crystal; space group; theory; atomic volume [Å^3/atom]; experiment
Zr2Se; P4/nmm; r²SCAN; 21.6; Zr2Se (Pnnm): volume 19.98 Å³/atom (diffraction)
Ga5GeBiAs3; #8; r²SCAN; 24.4; -
SrIn2S4 (strontium thioindate); #66; r2SCAN+rVV10; 25.6; SrIn2S4 (Fddd): volume 25.66 Å³/atom (diffraction)
Rh2HfGa; I4/mmm; r²SCAN; 15.3; -
K2LiLuH6; #225; r²SCAN; 14.9; -
Ba6Sb(BO3)3; I4/mcm; HSE06; 18.5; -
SrCaO2; #166; r2SCAN+rVV10; 15.3; -
CsNbTe3; P63/mmc; r2SCAN+rVV10; 35.5; -
Sc31As10S30; #2; r2SCAN+rVV10; 20.7; -
CuMg4O5; C2/m; r2SCAN+U; 9.4; -
PdPt5; P-3m1; r²SCAN; 15.3; -
Sm2SnSb; R-3m; r²SCAN; 31.6; -
Na3GaSiO5; #33; r²SCAN; 12.6; -
CdSe2; #58; r2SCAN+rVV10; 25.1; -
YAl3C3; #160; r²SCAN; 12.6; -
Nb2SiP2; #59; r²SCAN; 15.5; -
RbMgAlP2; #13; r²SCAN; 24.6; -
Sr2Sc7Hf2In3C2O2N; #99; r²SCAN; 19.2; -
Ruddlesden-Popper Sr2TiO4; I4/mmm; r²SCAN; 13.6; volume 13.58 Å³/atom (diffraction)
CaHoTl2; #123; r²SCAN; 27.3; -
Mo2SbAs3Te4; #156; HSE06+D3; 23.4; -
InSnI4; P1; r²SCAN; 48.1; -
FeCoPt; #44; r²SCAN; 13.0; -
RaNiC2; #129; r²SCAN; 22.4; -